Simulation summary

formula  space group  method  volume per atom [Å^3/atom]  experiment
tetragonal SeTl  I4/mcm  HSE06  29.6  volume 28.02 Å³/atom (diffraction)
Cl6CoFe  R3  r2SCAN+U  23.1  -